Mg2Si (Fm-3m) (-2.25% biaxial strain in the (001) plane, other dimensions held) was studied in LDA, where its strain-induced change in total energy equals 11.06 meV/atom and its average in-plane stress (tensile positive) equals -3.766 GPa. Within r²SCAN, AlB2-type HfB2 (P6/mmm) (-2.4% uniaxial strain along [0001], other dimensions held) is found to have a calculated VBM–CBM gap of 0.00 eV. Measurements on unstrained HfB2 (P6/mmm) find a band gap of 0 eV (a metal, no gap). Within PET-OMAD-S (machine-learned potential), TaHfN (P4/nmm) is found to have a Voigt–Reuss–Hill shear modulus of 71.39 GPa, a Young's modulus E in the Hill approximation of 189.2 GPa, a C11 of 308.1 GPa, a C12 of 188.8 GPa, a C13 of 120.5 GPa and a C33 of 210.4 GPa. L12 TiAl3 was studied in PET-OMAD-S (machine-learned potential), where its elastic-constant Debye temperature TD equals 546.7 K. Measurements on TiAl3 (I4/mmm) find a Debye temperature of 681 K (single crystal, 295 K, from elastic constants, ultrasonic velocities). Within GGA-PBEsol, chalcopyrite LiGaTe2 (I-42d) (at 2 GPa) is found to have a K0 of 38 GPa. Within PET-OMAD-S (machine-learned potential), AuCu2In (P-3m1) is found to have a K0 of 113 GPa. Ti (Fm-3m) was studied in optB86b-vdW, where its N(E) within ~0.2 eV of EF equals 1.685 states/eV per atom, its average Fermi velocity equals 3.507 10⁵ m/s, its direction-averaged Drude plasma frequency equals 5.959 eV and its direction-averaged ρλ equals 5.306 10⁻¹⁶ Ω m². When Ti (P63/mmc) is measured, the plasma energy is 2.52 eV (Drude fit by eye to infrared optical constants). Within GGA-PBEsol, rock-salt NaBr is found to have an average electron effective mass of 0.31 m0. Sr2NCl (R-3m) was studied in PET-OMAD-S (machine-learned potential) (remark: without LO-TO splitting), where its ω_max(Γ) equals 372 cm⁻¹. TaW (P4/mmm) (3 + 3 superlattice) was studied in EAM (force field), where its volume per atom equals 16.8 Å^3/atom. Within GGA-PBEsol, HgZnS2 (P3m1) (remark: doubtful) is found to have an αc at 300 K of 1.967 ppm/°C. Within GGA-PBEsol, Hf2Si (I4/mcm) (remark: doubtful) is found to have a phonon-limited basal-plane resistivity at 300 K of 34.05 uOhm cm and a phonon-limited electrical resistivity ρc at 300 K of 13.56 uOhm cm.